1. diamond cubic Si (Fd-3m), Cr on Si's site, charge -1, spin 3/2, about C3v symmetry, nucleus: Si with 4 Si at 2.36 Å, 5.95 Å from the atom with the most spin, mean of 6 alike: DFT-HSE06 (remark: the isotropic part lacks core polarization) eigenvalue of A(²⁹Si) closest to zero 3.38 MHz, ²⁹Si principal hyperfine coupling constant (intermediate in magnitude) 3.50 MHz, largest-magnitude principal component of A(²⁹Si) 5.18 MHz
2. In-doped ZnO (P63mc, 1.39% of Zn sites substituted, 5.9×10²⁰ cm⁻³), periodic array of neutral dopants, at the undoped r2SCAN lattice, no spin-orbit coupling: DFT-r2SCAN (remark: not checked against measurements) EF − EC (rigid-band approximation, undoped host at the same electron concentration) 0.869 eV, N(EF) of the undoped host with rigid bands filled to the same electron concentration 1.4e+21 per eV per cm³
3. amorphous InGaZnO4 of low density (5.24 g/cm³), In atom (neighbours O at 2.14, 2.15, 2.20, 2.20, 2.35 and 2.59 Å; nearest metal Ga at 3.00 Å; 5.25 Å from the defect) at an O vacancy (charge +1; the missing O was bonded to 2 Ga and 1 Zn; nearest metals Ga at 1.7 Å, Ga at 1.8 Å, Zn at 3.3 Å, Ga at 3.9 Å and In at 3.9 Å): DFT-r2SCAN (remark: not checked against measurements; a learned potential made the glass; this method's Ga and In couplings were 30 to 70% too small in two measured radicals; the isotropic part lacks core polarization; this form is never the stable one in HSE06) isotropic hyperfine interaction with the indium-115 nucleus 43.0 MHz, principal hyperfine parameter Aii of ¹¹⁵In (smallest in magnitude) 41.5 MHz, ¹¹⁵In hyperfine coupling tensor principal component (intermediate in magnitude) 41.7 MHz, largest-magnitude principal value of the ¹¹⁵In hyperfine tensor 45.8 MHz
4. V_O filled by two H in amorphous In-Ga-Zn-O, In:Ga:Zn = 2:1:2, mean over sites: HSE06 (relaxed in HSE06) (remark: a learned potential made the glass; not checked against measurements; a larger cell would probably lower r2SCAN's barrier at some sites) minimum activation barrier for one-step conversion of two M–H bonds to one M–H bond and one O–H bond at charge 0 1.27 eV, lowest single-step Ea (2 M–H → H2, q = 0) 1.60 eV
5. AlEt2Cl adsorbed on α-cristobalite SiO2(101) with 4.9 single silanols per nm², coverage 0.61 per nm², intact: r2SCAN+rVV10 E_def,surf 0.42 eV, adsorbate deformation energy 0.34 eV, adsorbate-surface interaction energy E_int at the adsorbed geometry -2.32 eV, change in nonlocal dispersion energy on adsorption -0.36 eV
6. aqueous conversion of [Hf(SO4)(H2O)7]²⁺ (square antiprismatic, singlet, ligand bound by 1 sulfuryl O) to [Hf(HSO4)(OH)(H2O)6]²⁺ (square antiprismatic, singlet, ligand bound by 1 sulfuryl O, protonated at sulfuryl O), balanced by liquid water; ligand, in any protonation state: sulfate: LC-ωPBE-D3(BJ)/SMD//B3LYP-D4 with no outer waters (remark: not checked against measurements) Gibbs energy change under standard-state conditions at 25 °C 13.7 kJ mol⁻¹
7. amorphous In-Ga mixed oxide with a molar In-to-Ga ratio of 3:1, O atom (bonded to 4 In; 2.96 Å from the defect) at an O vacancy (charge 0; the missing O was bonded to 3 In; nearest metals In at 1.7 Å, In at 2.0 Å, In at 2.1 Å, In at 3.7 Å and In at 3.7 Å): DFT-r2SCAN (remark: such values missed their lab check; a learned potential made the glass; the structure isn't a minimum in HSE06; it may ionize in a larger cell) C_Q(¹⁷O) 3.21 MHz, quadrupole asymmetry parameter η 0.17
8. the gas-phase protolysis AlCl3 + HN(CH3)2 → Al(N(CH3)2)Cl2 + HCl: collision-limit rate theory on PBE0-D3(BJ)//ωB97X-D3(BJ) (remark: the same calculation in ωB97M-V missed its lab check on rates; no saddle was found, and the real rate may be far lower; the pair may be trapped as a complex) log10 of the upper-bound bimolecular rate constant in cm³/(molecule·s) at 100 °C (high-pressure limit) -17.7, log10 of the upper-bound bimolecular rate constant in cm³/(molecule·s) at 200 °C (high-pressure limit) -16.1, log10 of the upper-bound bimolecular rate constant in cm³/(molecule·s) at 300 °C (high-pressure limit) -15.1, log10 of the upper-bound bimolecular rate constant in cm³/(molecule·s) at 400 °C (high-pressure limit) -14.3
9. OH- and NH-terminated β-Si3N4(0001) (6.0 OH/nm², 6.0 NH/nm²), reaction O-H* + Ru(tmm)(CO)3 → O-Ru(CO)3(tmm·H)* (Ru(tmm)(CO)3 = tricarbonyl(trimethylenemethane)ruthenium) at a full inhibitor layer of bis(dimethylamino)dimethylsilane (bound by SiMe2(NMe2)2 + H* → SiC4H12N* + C2H7N; 2.0 per nm²), less one molecule per cell,, 1.50 nm² cell: r2SCAN+rVV10 (remark: the slab has a lower form) TS bond length of the reacting H–C pair 1.20 angstrom, TS bond length of the reacting Ru–O pair 3.00 angstrom, TS bond length of the reacting O–H pair 1.61 angstrom, TS bond length of the reacting Ru–C pair 2.55 angstrom
10. periclase (MgO), B_{Mg}–H_{i} complex, charge 0, atom: O with 1 B at 1.56 Å and 5 Mg at 2.07 to 2.32 Å, 1.6 Å from the defect: DFT-r2SCAN ground-state q_Bader(O) -1.66 e, Δq_Bader(O) relative to the pristine bulk 0.01 e
11. one Ta atom on free-standing monolayer InSe with one Se vacancy in the upper face: rev-vdW-DF2 on r2SCAN+rVV10 geometries (remark: the same calculation in r2SCAN+rVV10 missed its lab check; may not be converged) transition-state energy for penetration relative to the free atom -4.21 eV, saddle-point energy for permeation through the sheet, relative to an adatom on the pristine sheet 0.66 eV
12. an α-In2Se3-type monolayer of Ga2Se3, uniform polarization reversal at fixed lattice: HSE06 on r2SCAN+rVV10 geometries (remark: not checked against measurements; not at this method's own saddle) switching barrier 27.68 meV per 5-atom cell
13. gaseous GeCl2(OH), name: dichloro(hydroxo)germanium: ωB97X-D3(BJ) minimum Ge–Cl distance between central atom and ligand 2.140 angstrom, maximum centre-to-ligand Ge–Cl distance 2.158 angstrom, distance between Ge and O 1.769 angstrom, θ_Cl-Ge-Cl 110 degrees, minimum bond angle θ(Cl–Ge–O) 105 degrees, maximum bond angle θ(Cl-Ge-O) 108 degrees
14. Ge(111) surface with H termination, reaction Si2H6(g) + H* → SiH3* + SiH4(g) (exchange with a surface group; the molecule's Si atom gives one of its own H atoms to the leaving group, and takes the surface's) at a surface Ge atom, 1.25 nm² cell: HSE06-D3(BJ)//r2SCAN+rVV10 (remark: not checked against measurements) adsorption energy prior to reaction, negative for binding -0.34 eV, energy of the separated products relative to the separated reactants -0.52 eV, energy of the adsorbed products relative to the separated reactants, before desorption -0.76 eV, desorption energy E_des (gaseous product) 0.24 eV
15. amorphous 1:3:2 indium-gallium-zinc oxide, O atom (neighbours Ga at 1.85 Å (which has 4 O), Zn at 1.90 Å (4 O), Ga at 2.09 Å (5 O); 3.48 Å from the defect) at an O vacancy (charge +2; the missing O was bonded to 3 Ga; nearest metals Ga at 1.7 Å, Ga at 1.9 Å, Zn at 3.1 Å, Zn at 3.3 Å and Ga at 3.4 Å): r2SCAN with half a core hole (remark: such values missed their lab check; a learned potential made the glass; includes a lasting rearrangement of the glass) O K-edge absorption onset shift relative to the same atom without the defect -0.63 eV, O K-edge XAS spectral centroid relative to that of the same atom in the absence of the defect 0.23 eV
16. reaction Ru(cyclo[C(CHCH3)CHCHCHCH])(EtCp)* → Ru(EtCp)* + cyclo[C(CHCH3)CHCHCHCH]* on Ru/Si-terminated CsCl-type RuSi(110): rev-vdW-DF2 (remark: this method missed its lab check) reaction barrier measured from the adsorbed reactant 0.19 eV
17. gas-phase dissociation CH2=CMeCOOMe⁺ → CH3C(CH2)CO⁺ + OCH3, parent molecule: methyl methacrylate: ωB97M-V//ωB97X-D3(BJ) (remark: not checked against measurements) reaction energy for dissociation at 0 K 1.42 eV
18. the gas-phase dissociation GeCl2Br2⁺ → GeCl2Br + Br⁺: ωB97M-V//ωB97X-D3(BJ) (remark: not checked against measurements) reaction energy for dissociation at 0 K 4.26 eV
19. zinc-blende GeSi, Rh_{Si} defect, an ordered alloy, in its lowest form at each charge: DFT-r2SCAN (remark: the same atoms are lower as another defect; not checked against measurements) ε(1+/0) − Ev 0.39 eV, linear pressure coefficient of ε(+1/0) − E_VBM -1 meV/GPa, pressure derivative of the (+1/0) level depth below the conduction-band minimum -16 meV/GPa
20. Ru (P6_3/mmc, hexagonal), self-supporting film (orientation (10-10), thickness 0.7 nm), 6 atomic layers, both faces Ru-terminated and cut 0.78 Å above the next layer, with 8.7 Cl atoms/nm² adsorbed in an ordered layer on the top face: PBEsol on rescaled r2SCAN geometries (remark: not checked against measurements; the adsorbed atoms are so close that they probably repel and overlap) surface binding energy per adsorbed Cl atom with respect to ½ Cl2 (negative if favourable, not ZPE-corrected) -1.72 eV
21. CaZn2Al2 (I4/mmm): RPBE unit cell dimension a 4.166 angstrom, lattice parameter c 11.5787 angstrom; vs expt.: a = 4.127, c = 11.671 Å
22. GaN with 50% cation-site Sc doping in the layered-hexagonal (h-BN-type) phase, layers held planar, clamped to the wurtzite phase's (0001) plane at -3% biaxial strain, one quasi-random Ga24Sc24N48 cell: DFT-PBEsol (remark: not checked against measurements) a-axis length 3.279 angstrom, lattice constant c 4.851 angstrom
23. amorphous 4:1:1 indium-gallium-zinc oxide, In atom (neighbours O at 2.09, 2.10, 2.12, 2.17 and 2.33 Å; nearest metal Ga at 3.14 Å; 2.46 Å from the defect) at an O vacancy (charge +1; the missing O was bonded to 3 In and 2 Zn; nearest metals In at 2.4 Å, Zn at 2.4 Å, In at 2.5 Å, Zn at 2.5 Å and In at 2.6 Å): DFT-r2SCAN (remark: a learned potential made the glass; it may ionize in a larger cell; this form is never the stable one in HSE06) l = 0 component of the spin population in the atom's PAW augmentation sphere 0.006 electrons, p-orbital spin population in the atom's PAW sphere 0.001 electrons, d-projected spin population within the atomic PAW sphere 0.001 electrons
24. amorphous In-Ga-Zn oxide (In:Ga:Zn = 1:1:4), O vacancy holding one H (charge 0; as H on metal; the missing O was bonded to 1 Ga and 2 Zn; nearest metals Ga at 1.8 Å, Zn at 1.9 Å, Zn at 2.1 Å, Zn at 3.2 Å and Zn at 3.2 Å): HSE06 on r2SCAN geometries (remark: not checked against measurements; a learned potential made the glass; this form is never the stable one in HSE06) RMS field spread σB of the whole In, Ga and H EPR hyperfine pattern about its center of gravity 79.1 mT, residual In, Ga and H hyperfine-induced ESR width without the dominant nucleus (SD of the full spectrum about its centre) 8.2 mT, spin participation ratio (as a fraction of a cell of about 160 atoms) 0.039